{"formula": "Ga3AlPBi3", "sg": "Cm", "xc": "PET-MAD-S 1.6 (machine-learned potential)", "mean atomic volume [A^3/atom]": 28.9}
{"formula": "Bi8Te9", "sg": "R-3m", "case": "+2.25% (0001) biaxial strain", "xc": "PBE+D3(BJ)", "mean atomic volume [A^3/atom]": 34.4, "measured": "unstrained Bi8Te9 (R-3m): volume = 34.02 Å³/atom (diffraction)"}